First-principles data

SevenNet-l3i5 (machine-learned potential) gives Zn2AsF (space group R3m) a volume of 18 Å³/atom. DFT-LDA gives Co4GeSi3 (space group R3) (+1.5% uniaxial strain along [0001], other dimensions held) an energy relative to the unstrained cell of 2.852 meV/atom and a uniaxial stress, positive in tension of 5.689 GPa. DFT-LDA gives In5AsSb4 (space group R3m) (remark: doubtful) a density of states within about 0.2 eV of the Fermi level of 0.033 states/eV per atom. PET-OMAD-S (machine-learned potential) gives WMoB₄ (space group #166) ((10-10) biaxial strain, ε = +0.75%) an energy relative to the unstrained cell of 2.016 meV/atom and a mean in-plane stress, positive in tension of 4.809 GPa. PBE+D3(BJ) predicts that WReS₃Te (space group #156) has a volume of 19 Å³/atom. DFT (PBEsol) predicts that GaAl₃As₄ (space group #38) (+3% uniaxial deformation along [100], cell otherwise fixed) has a mean distance to the nearest neighbour of 2.469 Å, a shortest distance from Ga to its first shell of neighbours of 2.471 Å and a longest distance from Ga to its first shell of neighbours of 2.496 Å. DFT (PBE) predicts that HfTaC₂ (space group #123) has a formation energy of -0.8 eV/atom. r²SCAN+rVV10 predicts that a 2D form of TaTeSe has a work function of 5.2 eV. DFT (PBE) predicts that In₃GaTe₄ (space group #97) ((001) biaxial strain, ε = +3%) has a volume of 34 Å³/atom. Measurements on MnO2 (rutile, P42/mnm) find an ordered moment of 2.34 μB (for Mn, neutron scattering). HSE06 hybrid DFT gives MnO2 (space group Fd-3m) (remark: not the ground state) a largest spin moment on one atom of 3.045 μB. In experiments on VPt3 (phase not stated), the ordered moment is 1 μB (for V, 1.7 K, atomically ordered). DFT (PBEsol) predicts that D022 VPt₃ has a density of states within about 0.2 eV of the Fermi level of 0.925 states/eV per atom, a mean Fermi velocity of 3.089 10⁵ m/s, a spin polarisation near the Fermi level of 27.73 % and a largest spin moment on one atom of 0.512 μB. BLYP predicts that C14 TiZn₂ (+3% (0001) biaxial strain, out-of-plane dimension fixed) has an energy relative to the unstrained cell of 20.35 meV/atom and a mean in-plane stress, positive in tension of 6.961 GPa. HSE06 hybrid DFT gives CrTi₃ZrN₅ (space group #107) a net magnetic moment of 0.2 μB/atom. r2SCAN meta-GGA gives Pb₃WO₅BrCl (space group #63) a hole mass (harmonic mean over directions) of 0.834 m_e. rev-vdW-DF2 gives Sn₂SH₂ (space group #12) a lowest optical phonon at the zone centre (negative if imaginary) of 42.01 cm⁻¹. AM05 gives Al₄SbP₃ (space group #215) (uniaxial strain ∥ [001]: -1%) an energy relative to the unstrained cell of 0.533 meV/atom and a uniaxial stress, positive in tension of -0.730 GPa. MACE-MPA-0 (machine-learned potential) predicts that Mg₃Si₂GeN₆ (space group #157) has an elastic constant C44 of 28.76 GPa, a Poisson's ratio (Hill average) of 0.343, a longitudinal speed of sound in a polycrystal of 7.409 km/s, a transverse speed of sound in a polycrystal of 3.618 km/s and an elastic Debye temperature of 535.6 K. SevenNet-l3i5 (machine-learned potential) predicts that La6ZnSiC2 (space group P4/mmm) (remark: without LO-TO splitting) has a highest zone-center phonon frequency of 391 cm-1. r2SCAN meta-GGA gives MoV3O8 (space group Cm) (at 3 GPa) a longest distance from Mo to its first shell of neighbours of 2.158 Å and a change in volume of -1.561 %. DFT (PBEsol) predicts that Fe₃Ni₃O₈ (space group #44) (uniaxial strain ∥ [001]: +1.6%) (remark: doubtful) has a net magnetic moment of 0.4 μB/atom. Experimentally, MnSe (P63mc) has a volume of 24.70 Å³/atom (diffraction). DFT (PBEsol) gives MnSe (space group #194) (remark: not the ground state) a volume of 17 Å³/atom. HSEsol predicts that a 2D form of VSSe (constrained to the MoSSe lattice) has a largest spin moment on one atom of 1.152 μB. DFT (PBEsol) predicts that orthorhombic MgSiN2 (space group Pna21) (+2.4% uniaxial strain along [010], other dimensions held) has a lowest optical phonon at the zone centre (negative if imaginary) of 213.7 cm⁻¹. r²SCAN+rVV10 gives otavite (CdCO3) (space group R-3c) a computed band gap of 3.1 eV.